Cs2RhF4Cl2 [I4/mmm], neutral Cs vacancy, 36-atom cell; HSE (remark: doubtful); calculated widest gap near the Fermi level: 1.729 eV
CaB2GeO6 [R-3]; HSE; calculated widest gap near the Fermi level: 6.725 eV; calculated gap between filled and empty levels: 6.725 eV
LiRuBi₂O₆ [P2₁/c]; HSE (remark: not the ground state); calculated widest gap near the Fermi level: 1.103 eV; calculated gap between filled and empty levels: 1.103 eV; largest spin moment on one atom: 1.754 μB
Rb₅CuSb₂ [R3̄m], Eu-on-Rb substitution (next to 8 Rb and 6 Sb), 1 in 20; HSE (remark: doubtful); calculated widest gap near the Fermi level: 0.532 eV
Sn₂Zr₃Se₈ [C2/m]; HSE; calculated widest gap near the Fermi level: 1.146 eV; calculated gap between filled and empty levels: 1.146 eV
SrZn2P2 [P-3m1], neutral Zn vacancy, 30-atom cell; HSE; calculated widest gap near the Fermi level: 1.264 eV; calculated gap between filled and empty levels: 0.000 eV [measured: undoped SrZn2P2 (P-3m1): band gap = 1.7 eV (powder, diffuse reflectance)]
ordered ZnSe₀.₂₅Te₀.₇₅ [P4̄3m], In-on-Zn substitution, 1 in 16; HSE; calculated widest gap near the Fermi level: 1.579 eV; calculated gap between filled and empty levels: 0.000 eV
zircon-type scandium vanadate [I4₁/amd], Au-on-Sc substitution, 1 in 6; PBEsol0; calculated widest gap near the Fermi level: 3.326 eV; calculated gap between filled and empty levels: 3.326 eV [measured: undoped ScVO4 (I41/amd): optical gap = 3.49 eV (77 K, lowest band of the luminescence excitation spectrum)]
Sr₃VN₃ [Cmcm], neutral vacant Sr site (site 1 of 2), 28-atom cell; HSE (remark: doubtful); calculated widest gap near the Fermi level: 0.718 eV
LiSb₃O₈ [P2₁/c], Pd-on-Li substitution, 1 in 4; HISS (remark: doubtful: the moment doesn't fit the electron count, so bands are partly filled on this k-mesh); calculated widest gap near the Fermi level: 2.212 eV; calculated gap between filled and empty levels: 0.000 eV; net spin moment of the cell: 1.5 μB; largest spin moment on one atom: 1.474 μB
Pb₅CdSe₃Te₃ [P3m1], neutral vacant Te site (site 3 of 3), 36-atom cell; HISS+SOC; calculated widest gap near the Fermi level: 0.345 eV; calculated gap between filled and empty levels: 0.345 eV
chalcopyrite silver gallium telluride; HSE; calculated widest gap near the Fermi level: 1.262 eV; calculated gap between filled and empty levels: 1.262 eV [measured: band gap = 1.32 eV (chalcopyrite, 298 K, direct)]